DFT-PBE run on chalcopyrite CaGeN₂, substitutional antimony impurity at the germanium site (SbGe), substitution level 1/8 (remark: doubtful: it includes the strain energy of another functional's geometry) finished: substitutional energy = 2.90 eV
SevenNet-0 (machine-learned potential) run on Ni2GeSi (Pmn21) finished: volume per atom = 12.9 Å3/atom
HSEsol run on BN, substitutional silicon impurity at the boron site (SiB) in a sheet, with 11.1% silicon (remark: doubtful) finished: E_vac − E_CBM = 2.48 eV
PET-OMat-S (machine-learned potential) run on monoclinic Sb₄Se₃Te₃ (010) (C2/m), 4.1 Å thick finished: γ_surf = 0.11 J m-2
optB88-vdW run on orthorhombic WMoSe₃Te (Pmn2₁), freestanding sheet, 1-layer (remark: doubtful) finished: E_vac − E_VBM = 5.45 eV
DFT-PBEsol run on LiFe6Ge4 (R-3m) (remark: not the ground state) finished: E_form = -0.22 eV/atom
DFT-PBEsol run on rhombohedral Co₃RuSi₄ (R3), substitutional germanium impurity at the silicon site (GeSi) (next to 6 Co, 1 Ru and 6 Si), substitution level 1/16 finished: electronic DOS in a window of about ±0.4 eV centered on the Fermi energy = 0.518 states/eV per atom, spin polarization near the Fermi level = -23.54 %, net μ_spin per cell = 3.386 Bohr magnetons, largest single-site spin moment (m_max) = 0.279 Bohr magnetons
DFT-PBEsol run on monoclinic Fe₂GaN (100) (P2₁), 4.1 Å thick finished: mean nearest-neighbour (NN) spacing = 1.896 Å, distance between the top and bottom atomic planes of the slab = 2.680 Å, shortest interatomic distance = 1.845 Å
DFT-PBEsol run on theta-Al₂O₃ (C2/m), neutral oxygen self-interstitial (Oᵢ), 30 atoms per supercell finished: largest displacement magnitude among host-lattice atoms = 0.328 Å
vdW-DF-cx run on cubic perovskite SrTiO₃ finished: volume per atom = 11.9 Å3/atom [measured: volume 11.85 Å³/atom (diffraction)]
DFT-PBE run on monoclinic BeGeAsP (Pm), neutral beryllium on the germanium site (BeGe) (site 2 of 2), 32 atoms per supercell finished: electronic DOS in a window of about ±0.4 eV centered on the Fermi energy = 0.187 states/eV per atom
HSE06@PBE run on anatase-type ZrO₂ (001), 5.4 Å thick finished: calculated direct gap Eg,dir = 5.639 eV [measured: bulk ZrO2 (monoclinic, P21/c): smallest direct gap 5.3 eV (electron energy loss spectroscopy)]